Simulation summary

Q: What does r2SCAN meta-GGA give for W3Sn2 (P-3m1) (no spin)?
A: The density is 11.44 g/cc, the cohesive energy is 6.04 eV atom⁻¹ and the D(EF) is 0.276 per eV per atom.

Task: estimate the r2SCAN+rVV10 result for Ga3S7 (R-3m, rhombohedral).
Answer: density 3.85 g/cc, formation energy ΔEcp relative to the most competing phases 286 meV/atom, cohesive energy 3.39 eV atom⁻¹ and D(EF) 0.24 per eV per atom

Task: estimate the r2SCAN meta-GGA result for AgF2 (Pna21, orthorhombic).
Answer: magnetization M 0.00 μB/atom

Task: estimate the r2SCANh result for Zn3TeO6 (R3, rhombohedral).
Answer: atomic volume 10.6 A^3/atom
Measurements on Zn3TeO6 (C2/c) find a volume of 11.32 Å³/atom (293 K, diffraction).

Task: estimate the r2SCAN meta-GGA result for the Ni3Ge2(0001) surface (R-3m, rhombohedral) (spin-restricted).
Answer: E_vac − EF 4.77 eV

Q: What does r2SCAN meta-GGA give for Cs3AgI2 (Cmcm, orthorhombic)?
A: The incompressibility is 9 GPa.

Q: What does r2SCAN meta-GGA give for Cu4MgO3 (C2/c, monoclinic)?
A: The density is 5.54 g/cc, the formation energy ΔEcp relative to the most competing phases is 113 meV/atom and the cohesive energy is 4.24 eV atom⁻¹.

Task: estimate the r2SCAN meta-GGA result for the Li3MoN3(110) surface (Cc, monoclinic).
Answer: surface energy γ 0.73 J m-2

Task: estimate the r2SCAN+U+rVV10 result for La2BiNiO6 (P-1, triclinic).
Answer: atomic volume 13.9 A^3/atom

Task: estimate the r2SCAN+rVV10 result for Sn4Ge11O8 (P1, triclinic) (spin-restricted).
Answer: E_f -0.78 eV atom⁻¹

Task: estimate the r2SCAN+U result for NiSiO4 (P1, triclinic).
Answer: E_f -1.96 eV atom⁻¹

Q: What does r2SCAN+rVV10 give for SnMo3SiN5 (P-3, trigonal) (spin-restricted)?
A: The E_f is -0.61 eV atom⁻¹.

Task: estimate the r2SCAN meta-GGA result for the SrMnO2(110) surface (Pna21, orthorhombic).
Answer: surface energy γ 0.81 J m-2

Q: What does r2SCAN meta-GGA give for SrCuZnF7 (C2/c)?
A: The largest atom-resolved magnetic moment is 0.08 μB, the Js is 0.00 T and the magnetic energy difference ΔE = E_other − EFM (lowest-energy other order) is 15 meV per magnetic atom.

Task: estimate the r2SCAN meta-GGA result for SrTi3Au5 (C2/m, monoclinic).
Answer: magnetization M 0.00 μB/atom

Task: estimate the r2SCAN+U result for CuMnTeO6 (Pna21, orthorhombic).
Answer: E_f -1.26 eV atom⁻¹

Task: estimate the r2SCAN meta-GGA result for the (100) surface of Ni2Pd3 (P4/nmm).
Answer: surface energy γ 1.87 J m-2

Q: What does r2SCAN+rVV10 give for CuMnOSe (P21/c, monoclinic)?
A: The density is 5.68 g/cc, the formation energy ΔEcp relative to the most competing phases is 126 meV/atom, the cohesive energy is 4.29 eV atom⁻¹ and the D(EF) is 0.40 per eV per atom.

Q: What does DD-RSH-CAM with spin-orbit coupling give for Rb3Y2(AsO4)3 (C2, monoclinic)?
A: The calculated Eg^dir − Eg (DD-RSH-CAM) is 0.07 eV.

Task: estimate the r2SCAN meta-GGA result for Ti3CrCo4Si4 (Pmc21).
Answer: atomic volume 12.6 A^3/atom

Q: What does r2SCAN meta-GGA give for LaCo6Si6 (C2/m, monoclinic)?
A: The magnetization M is 0.00 μB/atom.

Task: estimate the r2SCAN+rVV10 result for PdHg2Sn (Cmce, orthorhombic).
Answer: atomic volume 22.1 A^3/atom

Task: estimate the r2SCAN+U result for CaCu4Mn2O8 (I4/mmm, tetragonal).
Answer: incompressibility 132 GPa

Task: estimate the r2SCAN meta-GGA result for Zn3CoTaN4 (Pm, monoclinic).
Answer: E_f -0.38 eV atom⁻¹